Calculated properties

SrLa2AlC [P4/mmm], on the lattice of SrLa2AlO / HSE / computed VBM–CBM gap: 0.00 eV
wurtzite beryllium oxide [P6$_3$mc, hexagonal], uniaxially strained by +1% along [11$\bar{2}$0] / HSE06+BSE / binding energy of the first direct exciton: 0.657 eV / lowest dipole-allowed exciton energy: 8.780 eV / index of refraction at 589 nm (excitons included): 1.793; vs measured: unstrained BeO (bromellite (wurtzite type), P63mc): refractive index = 1.719 (at 589 nm); unstrained BeO (wurtzite, P63mc): exciton binding energy = 175 meV, or 0.175 eV
InIr$_3$ [Pm$\bar{3}$m, cubic] / GGA-PBEsol / cell volume per atom: 15.3 Å³/atom
lithium aluminum disulfide [I$\bar{4}$2d, tetragonal] / GGA-PBEsol / cell volume per atom: 19.6 Å³/atom
Cl$_6$Cs$_2$KTl [Fm$\bar{3}$m, cubic] / HSE06+BSE / binding energy of the first direct exciton: 1.642 eV / lowest dipole-allowed exciton energy: 2.582 eV
C$_5$GeSi$_5$Sn [P3m1, trigonal] / BLYP / cell volume per atom: 13.4 Å³/atom
ordered ScTe$_{0.5}$S$_{0.5}$ [R3m, rhombohedral] / r2SCAN+SOC / average v$_F$: 2.805 10⁵ m/s
Al$_4$CoNi [P4/mmm, tetragonal] / EAM (force field) / highest Gamma-point phonon wavenumber of the calculated cell: 357.8 cm^-1 / mixing enthalpy with respect to Fm$\bar{3}$m CoAl$_2$ and Fm$\bar{3}$m NiAl$_2$: 0.279 meV/atom
IrKSe$_2$ [R3m, rhombohedral] / PET-OMat-S (machine-learned potential) / formation energy: -0.62 eV per atom
MgO$_5$SnZn$_3$ [Imm2, orthorhombic] / r²SCAN / near-Fermi-level density of states (DOS, window half-width ≈ 0.2 eV): 0.025 states/eV per atom
BaCaBeN2 [Cmcm] / r²SCAN / effective mass of electrons: 0.34 m_0
alpha-AuTi / PET-OMat-S (machine-learned potential) (remark: without LO-TO splitting) / ω$_{max}$(Γ): 276 cm^-1
LuN$_2$Ta [P6$_3$/mmc, hexagonal] / LDA (remark: doubtful: it includes the strain energy of another functional's geometry) / formation energy: -1.94 eV per atom
carbon ditelluride [Pa$\bar{3}$, cubic], pressurized to 3 GPa / HSE06+D3(BJ) / computed E$_g$^dir: 1.063 eV
CuNiPdSi [I$\bar{4}$m2, tetragonal], cell parameters taken from PdNiCuGa / HSE12 / near-Fermi-level density of states (DOS, window half-width ≈ 0.2 eV): 0.277 states/eV per atom / degree of spin polarisation around E$_F$: -8.36 % / largest on-site spin moment: 0.899 μ_B
lithium oxide [P4$_2$/mnm, tetragonal], +1% biaxial strain parallel to (001) / WC / energy difference ΔE with respect to the unstrained lattice: 0.732 meV/atom / average in-plane stress (σ$_{xx}$ + σ$_{yy}$)/2 (tensile > 0): 1.280 GPa
FeHf$_2$LiO$_6$ [R3, rhombohedral], cell parameters taken from LiFeTi$_2$O$_6$ / Hartree-Fock (remark: without LO-TO splitting) / ω$_{max}$(Γ): 862 cm^-1
Hg$_2$Mg$_5$S$_6$Se [Imm2, orthorhombic] / GGA-PBEsol / computed VBM–CBM gap: 0.88 eV
Co$_3$PdRh [Cmmm, orthorhombic] / PET-OMat-S (machine-learned potential) / Hill-averaged shear modulus G$_H$: 90.79 GPa / Young's modulus (Voigt–Reuss–Hill average): 232.6 GPa / highest Gamma-point phonon wavenumber of the calculated cell: 234.2 cm^-1 / mixing enthalpy with respect to I4/mmm Rh$_2$Co$_3$ and I4/mmm Pd$_2$Co$_3$: 25.96 meV/atom / Hill-averaged Poisson ratio: 0.281 / longitudinal wave speed c$_L$ in a polycrystal: 5.392 km s⁻¹
Ta2GaC [R-3m] / r2SCAN+D3(BJ) / formation energy: -0.50 eV per atom
BCuSSe [I2$_1$2$_1$2$_1$, orthorhombic] / PET-OMat-S (machine-learned potential) / formation energy: -0.22 eV per atom
Al$_6$AsP$_5$ [P$\bar{4}$m2, tetragonal], cell parameters taken from Ga$_6$P$_5$As / HSE / computed E$_g$^dir: 2.196 eV
F$_8$Mo$_2$O [C2/m, monoclinic] / rVV10 / magnetization M: 0.18 μB per atom
rock-salt NaBr [Fm-3m], -2% uniaxial strain along [110] / r²SCAN / cell volume per atom: 25.8 Å³/atom; vs measured: unstrained NaBr (Fm-3m): volume = 26.65 Å³/atom (305 K, diffraction)
CuFe$_2$Pt [P4/mmm, tetragonal] / MACE-MPA-0 (machine-learned potential) / highest Gamma-point phonon wavenumber of the calculated cell: 252.7 cm^-1
Ba$_3$O$_7$Sc$_2$ [I4/mmm, tetragonal] / GGA-PBEsol / near-Fermi-level density of states (DOS, window half-width ≈ 0.4 eV): 0.931 states/eV per atom / Hill-averaged shear modulus G$_H$: 51.46 GPa / Young's modulus (Voigt–Reuss–Hill average): 133.3 GPa / elastic modulus C$_{11}$: 204.6 GPa / elastic modulus C$_{12}$: 59.51 GPa / elastic modulus C$_{13}$: 65.24 GPa
HfPtZn [P2$_1$/m, monoclinic] / r²SCAN / near-Fermi-level density of states (DOS, window half-width ≈ 0.4 eV): 0.397 states/eV per atom
As$_6$In$_7$P [R3m, rhombohedral], uniaxially strained by +2% along [11$\bar{2}$0] / SevenNet-0+D3(BJ) (machine-learned potential) (remark: without LO-TO splitting) / ω$_{max}$(Γ): 312 cm^-1
Al$_3$In$_3$NP$_5$ [P3m1, trigonal] / r²SCAN / cell volume per atom: 21.2 Å³/atom
Co3TlAl2 [P4/mmm], on the lattice of Co3GeAl2 / r²SCAN / lowest optical-branch frequency at the BZ center (negative for an imaginary mode): 123.3 cm^-1
Ag$_3$Al$_2$Au$_3$GaY$_3$ [Imm2, orthorhombic], uniaxially strained by +3.6% along [001] / PET-MAD-S 1.6 (machine-learned potential) (remark: without LO-TO splitting) / ω$_{max}$(Γ): 213 cm^-1
CdHgSeTe$_3$Zn$_2$ [Cm, monoclinic], +2% biaxial (001) strain at constant perpendicular cell length / GGA-PBEsol (remark: without LO-TO splitting) / ω$_{max}$(Γ): 171 cm^-1